MgBa4Sb3O12 (No. 229)
functional: r2SCAN meta-GGA
compression modulus: 136 GPa

B2PS (No. 164)
functional: r2SCAN meta-GGA
magnetic moment: 0.00 μB/atom

GeWO4 (No. 65)
functional: r²SCAN+U
modulus of rigidity (G): 110 GPa
E: 291 GPa

Lu2Pb4O7 (No. 45)
functional: r²SCAN with independent particles and HSE06's gap, where absorption reaches 1 per μm
remark: by direct transitions alone, 0.17 eV above the indirect gap
absorption onset (α = 1 μm⁻¹): 3.51 eV

InScS2 (No. 166)
functional: r²SCAN+rVV10
calculated density: 4.17 g cm⁻³
E_hull (compound itself excluded from the hull): 45 meV atom⁻¹
cohesion energy: 4.76 eV per atom

TaNb5Ga2 (P-4m2)
functional: r2SCAN meta-GGA
magnetic moment: 0.00 μB/atom

Al5Mg3YC6 (No. 8)
functional: r²SCANh
formation energy per atom: -0.22 eV per atom

SrPb3 (R-3m)
functional: r2SCAN meta-GGA
computed VBM–CBM gap: 0.00 eV
experimental value: SrPb3 (Pm-3m): band gap = 0 eV (a metal, no gap)

Ti2NbCd3 (Amm2)
functional: r2SCAN meta-GGA
magnetic moment: 0.00 μB/atom

Sn4Sb (No. 166)
functional: r²SCAN, from the Fermi surface
average Drude plasma frequency: 6.92 eV

ZrH2S (R3m), no spin
functional: r2SCAN meta-GGA
cell volume per atom: 11.3 A^3/atom

Ga2PtTe2 (No. 166)
functional: r2SCAN meta-GGA
magnetic moment: 0.00 μB/atom